crystal, symmetry, method, result, measured
GaP, "Pa3̄, cubic", PBEsol, polycrystalline shear modulus in the Voigt-Reuss-Hill approximation 58.27 GPa; modulus of elasticity (Hill average) 141.1 GPa; elastic constant C11 156.8 GPa; elastic constant C12 43.76 GPa; elastic constant C44 59.47 GPa, "GaP (F-43m): shear modulus 55.3 GPa (isotropic average of measured elastic constants), Young's modulus 140 GPa"
ordered Sn₀.₇₅Si₀.₂₅C, "P4̄3m, cubic", PET-OMAD-S (machine-learned potential), polycrystalline shear modulus in the Voigt-Reuss-Hill approximation 88.03 GPa; modulus of elasticity (Hill average) 220.3 GPa; elastic constant C11 227.1 GPa; elastic constant C12 107.9 GPa; elastic constant C44 114.3 GPa; ν_H 0.251, -
Ru3CoAl6, P3m1, SevenNet-l3i5 (machine-learned potential), polycrystalline shear modulus in the Voigt-Reuss-Hill approximation 43.74 GPa; modulus of elasticity (Hill average) 118.5 GPa; elastic constant C11 180.2 GPa; elastic constant C12 107.1 GPa; elastic constant C13 103.8 GPa; elastic constant C33 246.6 GPa, -
Sc₃AlO₆, "R3, rhombohedral", SevenNet-0 (machine-learned potential), polycrystalline shear modulus in the Voigt-Reuss-Hill approximation 84.65 GPa; modulus of elasticity (Hill average) 219.8 GPa; elastic constant C11 316.3 GPa; elastic constant C12 149.0 GPa; elastic constant C13 115.9 GPa; elastic constant C33 255.4 GPa, -
Ga₂Al₂As₃Sb, "Pm, monoclinic", MACE-MPA-0 (machine-learned potential), "polycrystalline shear modulus in the Voigt-Reuss-Hill approximation 30.32 GPa; modulus of elasticity (Hill average) 78.54 GPa; ν_H 0.295; hardness (Vickers, empirical estimate) 4.578 GPa; speed of sound (longitudinal, polycrystalline) 4.811 km s⁻¹; shear sound speed (polycrystalline) 2.593 km s⁻¹", -
Mg₂SnSiO₆, "R3, rhombohedral", PBE+D3(BJ), polycrystalline shear modulus in the Voigt-Reuss-Hill approximation 95.69 GPa; modulus of elasticity (Hill average) 240.5 GPa; elastic constant C11 346.4 GPa; elastic constant C12 133.0 GPa; elastic constant C13 73.55 GPa, -
β-Ag₂Te, "P2₁/c, monoclinic", LDA, "polycrystalline shear modulus in the Voigt-Reuss-Hill approximation 19.85 GPa; modulus of elasticity (Hill average) 54.95 GPa; ν_H 0.384; speed of sound (longitudinal, polycrystalline) 3.454 km s⁻¹; shear sound speed (polycrystalline) 1.500 km s⁻¹; θ_D from elastic constants 181.3 K", "Debye temperature 150 K (α, monoclinic, 80 K)"
wurtzite ZnSe, P63mc, PBE+D3(BJ), polycrystalline shear modulus in the Voigt-Reuss-Hill approximation 26.77 GPa; modulus of elasticity (Hill average) 70.32 GPa; elastic constant C11 101.0 GPa; elastic constant C12 49.53 GPa; elastic constant C13 35.53 GPa, "ZnSe (F-43m): shear modulus 28.5 GPa (polycrystal); ZnSe (zincblende, F-43m): Young's modulus 67 GPa"
CeCuGeH, "P3̄m1, trigonal", PBE, polycrystalline shear modulus in the Voigt-Reuss-Hill approximation 61.38 GPa; modulus of elasticity (Hill average) 149.7 GPa; elastic constant C11 196.3 GPa; elastic constant C12 57.46 GPa; elastic constant C13 50.84 GPa, -
Cu₂ScGaO₄, "P3̄m1, trigonal", MACE-MPA-0 (machine-learned potential), polycrystalline shear modulus in the Voigt-Reuss-Hill approximation 45.50 GPa; modulus of elasticity (Hill average) 122.3 GPa; elastic constant C11 184.9 GPa; elastic constant C12 76.51 GPa; elastic constant C13 89.40 GPa; elastic constant C33 347.1 GPa, -
ZrMnCoAl, "F4̄3m, cubic", SevenNet-0 (machine-learned potential), polycrystalline shear modulus in the Voigt-Reuss-Hill approximation 29.40 GPa; modulus of elasticity (Hill average) 82.18 GPa; elastic constant C11 151.0 GPa; elastic constant C12 125.5 GPa; elastic constant C44 50.88 GPa; ν_H 0.398, -
body-centered tetragonal C, -, PET-OMAD-S (machine-learned potential), polycrystalline shear modulus in the Voigt-Reuss-Hill approximation 417.1 GPa; modulus of elasticity (Hill average) 925.4 GPa; elastic constant C11 923.4 GPa; elastic constant C12 163.9 GPa; elastic constant C13 49.11 GPa; elastic constant C33 1189 GPa, "C (diamond, Fd-3m): shear modulus 536 GPa (Voigt average of single-crystal constants), Young's modulus 1000 GPa (298 K)"
Pb₂Sn₃C₅, "C2, monoclinic", MACE-MPA-0 (machine-learned potential), polycrystalline shear modulus in the Voigt-Reuss-Hill approximation 39.40 GPa; modulus of elasticity (Hill average) 101.8 GPa, -
ordered Ga₀.₅Al₀.₅P, "P4̄m2, tetragonal", PBE, polycrystalline shear modulus in the Voigt-Reuss-Hill approximation 49.11 GPa; modulus of elasticity (Hill average) 122.2 GPa; elastic constant C11 154.2 GPa; elastic constant C12 28.34 GPa; elastic constant C13 56.81 GPa, -
Ga₄P₂AsSb, "P4̄2m, tetragonal", PBE, polycrystalline shear modulus in the Voigt-Reuss-Hill approximation 40.75 GPa; modulus of elasticity (Hill average) 100.4 GPa; elastic constant C11 102.7 GPa; elastic constant C12 42.97 GPa; elastic constant C13 42.48 GPa, -
cubic perovskite BaTiO₃, -, PBEsol, "polycrystalline shear modulus in the Voigt-Reuss-Hill approximation 116.3 GPa; modulus of elasticity (Hill average) 287.0 GPa; ΔE relative to Amm2 4.93 meV per atom; ν_H 0.234; speed of sound (longitudinal, polycrystalline) 7.383 km s⁻¹", "Young's modulus 120 GPa (cubic, ceramic, above Tc); BaTiO3 (P4mm): Poisson's ratio 0.34 (296 K), longitudinal speed of sound 5470 m/s (298 K, poled ceramic, along poling axis, constant D (piezoelectrically stiffened)); BaTiO3 (tetragonal, P4mm): shear modulus 67 GPa (293 K, polycrystal average from single-crystal data)"